{"formula": "orthorhombic heptachromium tricarbide", "xc": "AM05", "average volume per atom [Å^3/atom]": 9, "measured": "volume 9.63 Å³/atom (diffraction)"}
{"formula": "K2Te", "sg": "Fm-3m", "xc": "rVV10", "average volume per atom [Å^3/atom]": 45, "measured": "volume 45.15 Å³/atom (diffraction)"}
{"formula": "Ni3TeO6", "sg": "R3", "xc": "HSEsol", "average volume per atom [Å^3/atom]": 10, "measured": "volume 10.34 Å³/atom (diffraction)"}
{"formula": "silicon hexaboride", "sg": "Pm-3m", "xc": "vdW-DF2", "average volume per atom [Å^3/atom]": 10, "measured": "volume 10.06 Å³/atom (diffraction)"}
{"formula": "TBCCO-2212", "sg": "I4/mmm", "xc": "HSEsol", "average volume per atom [Å^3/atom]": 14, "measured": "volume 14.52 Å³/atom (diffraction)"}
{"formula": "hexagonal Mn5Si3", "xc": "PBE+D3", "average volume per atom [Å^3/atom]": 11, "measured": "volume 12.44 Å³/atom (diffraction)"}
{"formula": "CoS2", "sg": "Pa-3", "xc": "r²SCAN", "average volume per atom [Å^3/atom]": 14, "measured": "volume 14.16 Å³/atom (295 K, diffraction)"}
{"formula": "α-elemental tin", "sg": "Fd-3m", "xc": "r²SCAN", "average volume per atom [Å^3/atom]": 35, "measured": "volume 34.19 Å³/atom (diffraction)"}
{"formula": "inverse spinel NiFe2O4", "sg": "Imma", "xc": "GGA-PBE", "average volume per atom [Å^3/atom]": 10}
{"formula": "GdCd4O(BO3)3", "sg": "Cm", "xc": "r2SCAN+rVV10", "average volume per atom [Å^3/atom]": 12, "measured": "volume 12.04 Å³/atom (293 K, diffraction)"}
{"formula": "zinc blende gallium(III) antimonide", "xc": "HSEsol", "average volume per atom [Å^3/atom]": 28}
{"formula": "triclinic CuWO4", "sg": "P-1", "xc": "r2SCAN, at 300 K with vibrations", "average volume per atom [Å^3/atom]": 11, "measured": "volume 11.10 Å³/atom (diffraction)"}
{"formula": "chalcopyrite silver aluminum disulfide", "xc": "GGA-PBEsol", "average volume per atom [Å^3/atom]": 21, "measured": "volume 20.80 Å³/atom (diffraction)"}
{"formula": "Pd2ZrGa", "sg": "Fm-3m", "xc": "vdW-DF3-opt2", "average volume per atom [Å^3/atom]": 16}
{"formula": "rhombohedral bismuth triselenide", "xc": "rVV10", "average volume per atom [Å^3/atom]": 30, "measured": "volume 28.38 Å³/atom (diffraction)"}
{"formula": "B1 hafnium(III) nitride", "xc": "SCAN", "average volume per atom [Å^3/atom]": 11, "measured": "volume 11.53 Å³/atom (diffraction)"}
{"formula": "Tl4Nb2S11", "sg": "P-1", "xc": "PBE+D3", "remark": "D3 may have made this false", "average volume per atom [Å^3/atom]": 26, "measured": "volume 25.44 Å³/atom (diffraction)"}
{"formula": "HgF", "sg": "I4/mmm", "xc": "HSEsol", "average volume per atom [Å^3/atom]": 18, "measured": "volume 18.25 Å³/atom (diffraction)"}
{"formula": "BiCdO2Cl", "sg": "P2_1/m", "xc": "GGA-PBEsol", "average volume per atom [Å^3/atom]": 19, "measured": "volume 18.65 Å³/atom (293 K, diffraction)"}
{"formula": "silver indium ditelluride", "sg": "I-42d", "xc": "r2SCAN0", "average volume per atom [Å^3/atom]": 34, "measured": "volume 33.02 Å³/atom (diffraction)"}
{"formula": "lithium indium disulfide", "sg": "Pna2_1", "xc": "B3LYP", "average volume per atom [Å^3/atom]": 24, "measured": "volume 22.43 Å³/atom (diffraction)"}
{"formula": "SrB4O7", "sg": "Pmn21", "xc": "BEEF-vdW", "average volume per atom [Å^3/atom]": 9, "measured": "volume 8.37 Å³/atom (diffraction)"}
{"formula": "NaTl-type lithium aluminide", "xc": "GGA-PBEsol", "average volume per atom [Å^3/atom]": 16}
{"formula": "Mn2Al3Si3O11(OH)3", "sg": "P2_1/m", "xc": "RPBE", "average volume per atom [Å^3/atom]": 10, "measured": "volume 9.33 Å³/atom (diffraction)"}